Crystal	Space group	Case	Method	Remark	Result	experiment
3C-SiC	No. 216	-	r²SCAN	-	calculated band gap 1.75 eV	band gap 2.42 eV (cubic)
wurtzite AlSb	No. 186	+1% (10-10) biaxial strain	PBE	doubtful	static dielectric constant 13.3	unstrained AlSb (F-43m): static permittivity 11 (300 K)
hexagonal ZnTe	No. 181	-	PBE	without LO-TO splitting	highest zone-center phonon 185 cm-1	ZnTe (zinc blende, F-43m): highest zone-centre phonon 177 cm⁻¹ (single crystal, 300 K, off-resonance Raman)
tetragonal ZrVAl6	No. 123	sheared by +0.75% between the [110] and [001] axes	PBEsol	-	mean distance to the nearest neighbour 2.746 Å; shortest distance from Zr to its first shell of neighbours 2.845 Å; longest distance from Zr to its first shell of neighbours 2.903 Å	-
rhombohedral Hf5Al2C3	No. 166	-3.6% (0001) biaxial strain	SCAN	-	calculated band gap 0.00 eV	-
trigonal Re2SSe3	No. 156	-	PBE+D3(BJ)	-	density 9.673 g/cm³; mean distance to the nearest neighbour 2.480 Å; lattice constant a 3.172 Å; lattice constant c 12.64 Å; mean distance from the Re site to its 6 nearest neighbours 2.500 Å	-
orthorhombic SrSnS3	No. 62	[100] axis strained uniaxially by +3%	HSEsol	doubtful: the step to a band edge, which was taken from another method's bands, may not hold here	calculated smallest direct gap 1.875 eV	-
trigonal Ta2Re2SeTe7	No. 156	-	PBEsol	doubtful: it includes the strain energy of another functional's geometry	formation energy -0.01 eV/atom	-